{"compound": "NaBiHfTiO6", "space_group": "F-43m, cubic", "method": "HSE", "theoretical band gap [eV]": 2.42}
{"compound": "SiO2", "space_group": "I4/mcm", "method": "PBE0", "theoretical band gap [eV]": 7.37, "experimental value": "SiO2 (amorphous, fused silica): band gap = 9.0 eV (298 K)"}
{"compound": "ilmenite-type LiTaO3", "method": "vdW-DF-cx", "theoretical band gap [eV]": 4.42, "experimental value": "LiTaO3 (R3c): band gap = 4.7 eV"}
{"compound": "groutite (HMnO2)", "system": "initial structure: Pnma", "method": "r²SCAN", "remark": "not the ground state", "theoretical band gap [eV]": 0.27}
{"compound": "Ag6TeSe5", "space_group": "P3m1, trigonal", "method": "LDA", "theoretical band gap [eV]": 0.00}
{"compound": "La2WO6", "space_group": "I-42m, tetragonal", "method": "GGA-PBE", "theoretical band gap [eV]": 4.05}
{"compound": "wurtzite InP", "method": "HSE", "theoretical band gap [eV]": 1.54, "experimental value": "InP (P63mc): band gap = 1.42 eV (nanostructure, 300 K, photoluminescence)"}
{"compound": "Sn2GeSeTe2", "space_group": "P-3m1", "method": "WC", "theoretical band gap [eV]": 0.00}
{"compound": "MnTi2O4 spinel", "system": "[110] axis strained uniaxially by +1%", "method": "TPSS", "theoretical band gap [eV]": 0.00}
{"compound": "ordered GaTe0.5Se0.5", "space_group": "P63mc, hexagonal", "system": "+3% biaxial strain in (0001), no Poisson relaxation", "method": "PBE0@PBE", "remark": "doubtful: the step to a band edge, which was taken from another method's bands, may not hold here", "theoretical band gap [eV]": 0.67, "experimental value": "GaTe0.5Se0.5 (alloy, monoclinic, C2/m): band gap = 1.8 eV (nanostructure, photoluminescence)"}
{"compound": "MoO3", "system": "sheet", "method": "GGA-PBEsol", "theoretical band gap [eV]": 1.65}
{"compound": "Ge2As2Te5", "space_group": "P-3m1, trigonal", "system": "0.5 GPa", "method": "GW (G₀W₀@PBE)", "remark": "doubtful: the step to a band edge, which was taken from another method's bands, may not hold here", "theoretical band gap [eV]": 0.31}
{"compound": "MgZn2Se3", "space_group": "P3m1, trigonal", "method": "HSE06@PBE", "theoretical band gap [eV]": 2.53}
{"compound": "CdZnO2", "space_group": "P3m1", "system": "+2.25% biaxial strain in the (0001) plane", "method": "GW (G₀W₀@PBE)", "theoretical band gap [eV]": 0.54}
{"compound": "Na3SI", "space_group": "R3m, rhombohedral", "method": "r2SCAN+D3(BJ)", "theoretical band gap [eV]": 3.21}
{"compound": "ErNbO4", "space_group": "I-4m2", "system": "+2% biaxial strain in the (001) plane", "method": "HSE", "theoretical band gap [eV]": 0.00}